compound	space group	case	theory	remark	result	expt.
tetragonal Pt₃Ni₂Cu	P4/mmm	-	PBEsol+SOC	-	magnetic moment per atom 0.3 μB per atom	-
rhombohedral ordered Ba₀.₅Sr₀.₅SeO₃	R-3	+1.5% [1-100] uniaxial strain, lateral dimensions fixed	r2SCAN	-	low-frequency dielectric constant 11	-
Ta5Mo	P4/mmm	-	LDA	-	electronic DOS in a window of about ±0.4 eV centered on the Fermi energy 1.155 states/eV per atom	-
orthorhombic Ba₂ZnO₃	Immm	-	r2SCAN+D3(BJ)	-	atomic volume 17 A^3/atom	Ba2ZnO3 (C2/c): volume = 17.36 Å³/atom (diffraction)
cubic CsVN₂	Fd-3m	-	r2SCAN	doubtful: two programs disagree under PBEsol	direction-averaged optical dielectric constant 12.99; mean long-wavelength refractive index 3.604	-
monoclinic ordered Ga₂Se₂.₅S₀.₅	Cm	-	PBEsol	-	S-wave velocity of the polycrystalline material 1.771 km s⁻¹; Debye characteristic temperature from elastic data 196.5 K	-
GaB2NP2	P3m1	-	HSE06	doubtful: it includes the strain energy of another functional's geometry	heat of formation -0.5 eV atom⁻¹	-
tetragonal BeZnGe₂As₄	I-4	+2.25% shear, axes [100] and [001]	TASK	-	calculated direct gap Eg,dir 1.517 eV	-
monoclinic MoTiSiGe₃	C2	-	PET-OMAD-S (machine-learned potential)	-	maximum zone-centre phonon frequency ω_max of the modelled cell 345.3 cm^-1	-
cubic SrLa₂O₄	Fd-3m	-	DD-RSH-CAM	-	calculated direct gap Eg,dir 6.582 eV	-
tetragonal TiNbGa₆	P4/mmm	-	PBEsol	-	electronic DOS in a window of about ±0.2 eV centered on the Fermi energy 0.229 states/eV per atom; G_Hill 94.71 GPa; Hill-averaged Young's modulus 227.1 GPa; C11 239.7 GPa; C12 100.6 GPa; C13 51.56 GPa	-
cubic LiTaRuSn	F-43m	-	PBEsol	-	calculated Eg 0.7 eV	-
trigonal Hf₂PtS₃Se₃	P3m1	-	HSE06	-	calculated direct gap Eg,dir 1.951 eV	-
monoclinic ordered Al₀.₂₅Ga₀.₇₅O	C2	-	r2SCANh	doubtful: it includes the strain energy of another functional's geometry	E_mix (ref. GaO and AlO, both Immm) -29.18 meV per atom	-
tetragonal CuZn₂GaTe₄	I-42m	+1.6% (100) biaxial strain	PBEsol	-	calculated Eg 0.6 eV	-
cubic aluminum nitride	F-43m	-	GW (G₀W₀@r2SCAN)	-	calculated Eg 5.0 eV	band gap = 5.34 eV (zincblende)